Computed values

Measurements on unstrained GaCuO2 (phase not stated) find an optical gap of 3.6 eV (direct absorption edge, at F and L points). hybrid DFT (HSE06) predicts that GaCuO2 (R-3m, No. 166) (on the lattice of AuCuO2) has a calculated bandgap energy of 0.90 eV.
EAM (force field) gives Pt3Ag2Cu2 (C2/m, No. 12) a bulk modulus B_0 of 171 GPa.
As measured, Ni0.5Pt0.5 (alloy, Fm-3m) has an ordered moment of 0.28 μB (for Ni, magnetic diffuse neutron scattering). PBEsol+SOC predicts that PtNi (Pmmn, No. 59) has an electronic density of states near the Fermi level (within about 0.2 eV) of 1.574 states/eV per atom, a maximum atom-resolved spin moment of 0.669 Bohr magnetons and a magnitude of the largest atomic orbital magnetic moment of 0.065 Bohr magnetons.
rev-vdW-DF2 predicts that alpha-N (Pa-3, No. 205) (at 0.5 GPa) (remark: doubtful: the pseudopotential, basis or grid may have caused an error) has a mean atomic volume of 19.0 A^3/atom.